First-principles data

| Crystal | Symmetry | System | Functional | Remark | Highest-frequency Γ mode without LO–TO splitting [cm⁻¹] | experimental value |
|---|---|---|---|---|---|---|
| MgZnO2 | R-3m | -0.75% uniaxial strain along [0001] | PBE+U+D3(BJ)-ATM | without LO-TO splitting | 541 | - |
| WMoSe$_2$Te$_2$ | P3m1 | - | rVV10 | without LO-TO splitting | 317 | - |
| bismuth telluride | - | isolated sheet, +1.5% in-plane biaxial strain | PBE | without LO-TO splitting | 137 | - |
| ZrTiV$_4$Si$_{12}$ | P2 | - | MACE-MPA-0 (machine-learned potential) | without LO-TO splitting | 419 | - |
| NbMoS$_2$Se$_2$ | P-6m2 | - | GFN1-xTB (tight binding) | without LO-TO splitting | 341 | - |
| NiAs-type manganese selenide | P6$_3$/mmc | under uniaxial strain of -0.5% in the [1-100] direction | PET-OMat-S (machine-learned potential) | without LO-TO splitting | 184 | - |
| Cs2VPbBr6 | Fm-3m | - | PBEsol | without LO-TO splitting | 205 | - |
| Sr$_2$HfTiO$_6$ | Amm2 | - | MACE-MPA-0 (machine-learned potential) | without LO-TO splitting | 778 | - |
| CdZnO2 | R3m | at 2 GPa | PBEsol | without LO-TO splitting | 554 | - |
| Ga$_2$AlAs$_3$ | Imm2 | biaxially strained by +1.6% in the (001) plane, cell otherwise fixed | PBEsol | without LO-TO splitting | 341 | - |
| NaAgHgO$_2$ | I4mm | - | MACE-MPA-0 (machine-learned potential) | without LO-TO splitting | 561 | - |
| SrPbSn$_2$O$_6$ | P4/mmm | - | MACE-MPA-0 (machine-learned potential) | without LO-TO splitting | 705 | - |
| alpha-quartz silica | - | - | PBEsol | without LO-TO splitting | 1140 | highest zone-centre phonon 1157 cm⁻¹ (1.5 K, infrared reflectivity fit) |
| 2H-silver gallium oxide | - | - | PBEsol | without LO-TO splitting | 684 | AgGaO2 (3-layer polytype, R-3m): highest zone-centre phonon 674 cm⁻¹ (powder, Raman) |
| 3C-SiC | F-43m | -0.5% uniaxial strain along [001] | non-SCC DFTB (tight binding) | without LO-TO splitting | 764 | unstrained SiC (3C (zinc blende), F-43m): highest zone-centre phonon 797.5 cm⁻¹ (292 K, FTIR reflectance) |
| TaNb2VO10 | Pm | - | PET-OMAD-S+D3(BJ) (machine-learned potential) | without LO-TO splitting | 1046 | - |
| CSi3 | P-4m2 | at 6 GPa | PET-OMAD-S (machine-learned potential) | without LO-TO splitting | 708 | - |
| lead chloride | - | isolated sheet, +4.5% in-plane biaxial strain | PET-OMat-S (machine-learned potential) | without LO-TO splitting | 151 | - |
| Zn$_2$GaSc$_3$O$_8$ | R-3m | - | MACE-MPA-0 (machine-learned potential) | without LO-TO splitting | 615 | - |
| Hf$_2$MoWSi$_8$ | C222 | - | MACE-MPA-0 (machine-learned potential) | without LO-TO splitting | 341 | - |
| ordered TaSi$_{0.5}$Ge$_{0.5}$ | Pmm2 | [010] axis strained by +1.5%, remaining dimensions unchanged | PBEsol | without LO-TO splitting | 356 | - |
| Hf$_3$S$_5$Se | - | isolated sheet, +1.5% in-plane biaxial strain | rev-vdW-DF2 | without LO-TO splitting | 308 | - |
| CdCl2 | R-3m | +1% biaxial strain in the (0001) plane | PBE+D3(BJ) | without LO-TO splitting | 222 | - |
| Ba2CaTi3O9 | Cmmm | - | MACE-MPA-0+D3(BJ) (machine-learned potential) | without LO-TO splitting | 790 | - |
| Rb$_2$Mg$_2$SbBi | P4mm | under uniaxial strain of +1% in the [001] direction | PBE | without LO-TO splitting | 244 | - |
| CuAlTi2O6 | R3 | -2.25% biaxial strain in the (0001) plane | r2SCAN | without LO-TO splitting | 759 | - |
| BaPtSi$_3$ | I4mm | under uniaxial strain of -1.5% in the [001] direction | PET-MAD-S 1.6 (machine-learned potential) | without LO-TO splitting | 344 | - |
| Zn4HgS5 | I-4m2 | - | LDA | without LO-TO splitting | 348 | - |
| SiS2-type beryllium bromide | - | [001] axis strained by +3%, remaining dimensions unchanged | PBE+D3(BJ) | without LO-TO splitting | 579 | unstrained BeBr2 (Ibam): highest zone-centre phonon 585 cm⁻¹ (powder, Raman spectroscopy) |
| alpha-germanium telluride | R3m | under biaxial strain of -1.5% in the (0001) plane | PET-OMat-S (machine-learned potential) | without LO-TO splitting | 157 | unstrained GeTe (rhombohedral, R3m): highest zone-centre phonon 140 cm⁻¹ (A1 mode, Raman) |
| GaAl2 | P-3m1 | - | PBEsol | without LO-TO splitting | 272 | - |
| CdZnS2 | P3m1 | - | Stillinger-Weber (force field) | without LO-TO splitting | 448 | - |